DFT results

At the HSE06 level, gadolinium sulfofluoride (GdSF) (P4/nmm, no. 129) shows a calculated E_gap of 2.24 eV. As measured, it has a band gap of 2.53 eV (optical absorption edge).

According to r2SCAN0, LuMoO4 (C2/c, no. 15) has a calculated E_gap of 2.59 eV.

According to r2SCAN, L12 Fe3Ge has a calculated E_gap of 0.00 eV.

At the DD-r2SCANH with spin-orbit coupling level, lithium zirconium nitride (Li2ZrN2) (P-3m1, no. 164) shows a calculated E_gap of 3.05 eV.

At the DD-r2SCANH with spin-orbit coupling level, CuMgInTe3 (Cm) shows a calculated E_gap of 1.33 eV.

According to HSE06, Ba3P4 (Fdd2, no. 43) has a calculated E_gap of 1.11 eV.

At the HSE06 level, K2CuP (Cmcm) shows a calculated E_gap of 1.88 eV.

According to HSE06, NH3 (P212121) has a calculated E_gap of 6.13 eV.